Calculated properties

We ran GGA-PBE on VB2 [P6/mmm] (on the lattice of TaB2) and found that its bulk modulus B is 139 GPa. Experimentally, unstrained VB2 (P6/mmm) has a bulk modulus of 322 GPa.
When HfO4Sn [Cmmm, No. 65] (under uniaxial strain of -0.5% in the [001] direction) is calculated with GGA-PBE, the E_strained − E_unstrained is 0.356 meV/atom and the uniaxial tensile stress (negative in compression) is -1.682 GPa.
When L10 FeNi [P4/mmm, No. 123] (+2% biaxial (001) strain at constant perpendicular cell length) is calculated with GGA-PBEsol, the mean nearest-neighbour (NN) spacing is 2.507 Å, the smallest first-neighbour distance of iron is 2.507 Å and the maximum distance from Fe to its first-shell neighbors is 2.522 Å.
When Ge2HfTa2V [Amm2, No. 38] (pressure: 6 GPa) is calculated with PET-OMat-S (machine-learned potential), the atomic volume is 16.6 Å³/atom.
When HgTe2Zn [R3m, No. 160] (+3.6% biaxial (11-20) strain at constant perpendicular cell length) is calculated with GGA-PBEsol, the theoretical bandgap is 0.00 eV.
When CsLaSeTe [Pmm2] is calculated with GGA-PBE (remark: doubtful), the hole effective mass (harmonic mean over directions) is 1.034 m_e.
We ran GGA-PBE on a sheet of Hf2TiSe3Te3 (+0.5% biaxial strain in its plane) and found that its theoretical bandgap is 0.00 eV.
We ran GGA-PBE on As2InTl [P4/mmm, No. 123] and found that its average DOS within approximately ±0.2 eV of the Fermi level is 0.406 states/eV per atom and its mean carrier speed at the Fermi energy is 7.876 10⁵ m/s.
We ran GGA-PBE on Ge5Si3 [Cm, No. 8] (-4.5% biaxial (001) strain at constant perpendicular cell length) and found that its E_strained − E_unstrained is 56.77 meV/atom and its average of the two in-plane principal stresses (tension taken as positive) is -9.822 GPa.
When InN7Sc3Y3 [R3m, No. 160] (under uniaxial strain of -1.5% in the [0001] direction) is calculated with GGA-PBE, the cell parameter a is 3.357 Å, the c lattice constant is 55.88 Å, the density is 5.613 g cm⁻³, the mean nearest-neighbour (NN) spacing is 2.336 Å, the smallest first-neighbour distance of indium is 2.356 Å and the maximum distance from In to its first-shell neighbors is 2.356 Å.
We ran TPSS on famatinite Cu3SbS4 [I-42m] (-3% biaxial strain in the (100) plane) and found that its average DOS within approximately ±0.2 eV of the Fermi level is 0.165 states/eV per atom.
We ran PBE+D3(BJ) on MoS3SeSn [P3m1, No. 156] and found that its formation energy per atom is -0.45 eV/atom.
We ran RPBE on Mo2TaW [P2/m, No. 10] (+1% biaxial strain parallel to (001)) and found that its average DOS within approximately ±0.2 eV of the Fermi level is 0.426 states/eV per atom, its mean carrier speed at the Fermi energy is 7.146 10⁵ m/s, its E_strained − E_unstrained is 4.286 meV/atom and its average of the two in-plane principal stresses (tension taken as positive) is 3.897 GPa.
We ran PBE+U on Gd2MgPd2 [P4/mbm, No. 127] and found that its formation energy per atom is -0.72 eV/atom.
When Lu (lutetium) [P6_3/mmc, No. 194] is calculated with r²SCAN+D3(BJ), the average DOS within approximately ±0.2 eV of the Fermi level is 1.631 states/eV per atom and the mean carrier speed at the Fermi energy is 3.075 10⁵ m/s.
When Cd3S2Se [R3, No. 146] is calculated with r²SCAN, the atomic volume is 26.6 Å³/atom.
We ran Stillinger-Weber (force field) on Cd6HgTe7 [R3m, No. 160] and found that its elastic stiffness constant C44 is 17.32 GPa, its VRH Poisson's ratio is 0.305, its speed of sound (longitudinal, polycrystalline) is 3.317 km/s, its S-wave velocity of the polycrystalline material is 1.756 km/s and its Debye characteristic temperature from elastic data is 180.5 K.
We ran rSCAN on Ge2Si2TiV [C2, No. 5] (remark: doubtful: it includes the strain energy of another functional's geometry) and found that its formation energy per atom is -0.34 eV/atom.
When tetragonal strontium stannate [I4/mcm, No. 140] (-3% biaxial strain parallel to (100)) is calculated with LDA, the theoretical bandgap is 1.85 eV. As measured, unstrained SrSnO3 (Pnma) has a band gap of 4.1 eV.
We ran LDA on PbSeSnTe [P3m1, No. 156] and found that its theoretical bandgap is 0.18 eV.
We ran BLYP on MgO6Si2Zn [R3, No. 146] and found that its formation energy per atom is -2.46 eV/atom.
We ran LDA on Cu2OSe [P-4m2] and found that its average DOS within approximately ±0.2 eV of the Fermi level is 0.437 states/eV per atom and its mean carrier speed at the Fermi energy is 4.653 10⁵ m/s.
When Ba2CrMnO6 [P-3m1, No. 164] (+1% biaxial strain parallel to (0001)) is calculated with GGA-PBE, the strain component in the direction normal to (0001) is -0.229 %.
When GeO6Si2 [C222, No. 21] (uniaxially strained by +1.5% along [010], zero transverse strain) is calculated with rigid-ion Morse (force field), the E_strained − E_unstrained is 1.873 meV/atom and the uniaxial tensile stress (negative in compression) is 2.687 GPa.
When Au2GeS4Zn [I-42m, No. 121] is calculated with MACE-MPA-0 (machine-learned potential), the atomic volume is 21.8 Å³/atom.
We ran GGA-PBEsol on Gd2O2Sb [I4/mmm, No. 139] (fixed Gd2BiO2 cell) and found that its mean nearest-neighbour (NN) spacing is 2.506 Å and its avg. NN distance at the Sb site (20 neighbors) is 3.740 Å.
When BaSe3 (barium triselenide) [P-42_1m, No. 113] (under uniaxial strain of -1.5% in the [100] direction) is calculated with GGA-PBEsol, the E_strained − E_unstrained is 0.734 meV/atom and the uniaxial tensile stress (negative in compression) is -0.584 GPa.
When LiI (lithium iodide) [Fm-3m, No. 225] (pressure: 1 GPa) is calculated with GGA-PBE, the theoretical bandgap is 4.36 eV. In the lab, LiI (NaCl structure, Fm-3m) at ambient pressure shows a band gap of 6.1 eV.
When CaZn2 [Imma, No. 74] (pressure: 1 GPa) is calculated with PET-MAD-S 1.6 (machine-learned potential), the atomic volume is 20.1 Å³/atom.
We ran GGA-PBEsol on B2 cesium chloride (-0.5% biaxial strain parallel to (111)) (remark: without LO-TO splitting) and found that its highest phonon wavenumber at q = 0 (without LO–TO splitting) is 97 cm⁻¹. As measured, CsCl (Pm-3m) has a highest zone-centre phonon of 101 cm⁻¹ (film, far-infrared transmission).
When Ga3InSe3Te [P3m1, No. 156] (under uniaxial strain of +3% in the [11-20] direction) is calculated with PET-OMat-S+D3(BJ) (machine-learned potential), the E_strained − E_unstrained is 4.257 meV/atom and the uniaxial tensile stress (negative in compression) is 1.681 GPa.
When Mo5W [P4/mmm, No. 123] (under uniaxial strain of -0.8% in the [001] direction) is calculated with LDA, the theoretical bandgap is 0.00 eV.